First-principles data

In the lab, U3O8 (Cmcm) shows a volume of 15.27 Å³/atom (diffraction). U3O8 (Cmcm) was studied in MACE-MPA-0 (machine-learned potential), where its volume equals 15.6 Å³ per atom.